Cu2MnAl Heusler alloy: calculated and measured properties

### Resistivity at 300 K
| source | value | notes |
|---|---|---|
| phonons alone in PBEsol, with the spins held in order, at 300 K | 6.43 μΩ cm | calculated |
| PBEsol | 6.4 μΩ cm | calculated |
| expt. | 7 μΩ cm | Heusler |

### Poisson's ratio
| source | value | notes |
|---|---|---|
| r2SCAN | 0.32 | calculated |
| expt. | 0.3 | 300 K, Hill average of the elastic constants measured by Michelutti et al. |

### Debye temperature
| source | value | notes |
|---|---|---|
| r2SCAN | 402 K | calculated |
| PBEsol, from the elastic constants | 352 K | calculated |
| expt. | 330 K | calorimetric, low-temperature specific heat |
| expt. | 376 K | from elastic constants, from the elastic constants measured at 300 K by Michelutti et al. |

### Band gap
| source | value | notes |
|---|---|---|
| TPSS | 0.00 eV | calculated |
| vdW-DF-C09 | 0.00 eV | calculated |
| optB86b-vdW | 0.00 eV | calculated |
| TM | 0.00 eV | calculated |
| r²SCAN+SOC | 0.00 eV | calculated |
| PBEsol | 0.00 eV | calculated |
| r2SCAN | 0.00 eV | calculated |
| AM05 | 0.00 eV | calculated |
| PBEsol+DMFT | 0.00 eV | calculated |
| LDA | 0.00 eV | calculated |
| HSE06 | 0.00 eV | calculated |
| OFR2 | 0.00 eV | calculated |
| HISS | 0.00 eV | calculated |
| PBE | 0.00 eV | calculated |
| expt. | 0 eV | Heusler, metallic, no gap |

### Young's modulus
| source | value | notes |
|---|---|---|
| PBEsol | 135 GPa | calculated |
| r2SCAN | 142 GPa | calculated |
| expt. | 132.2 GPa | 300 K, Hill average of the elastic constants measured by Michelutti et al. |

### C12
| source | value | notes |
|---|---|---|
| r2SCAN | 121 GPa | calculated |
| expt. | 96.8 GPa | 300 K, sound velocities |
| expt. | 97.3 GPa | bcc, 298 K |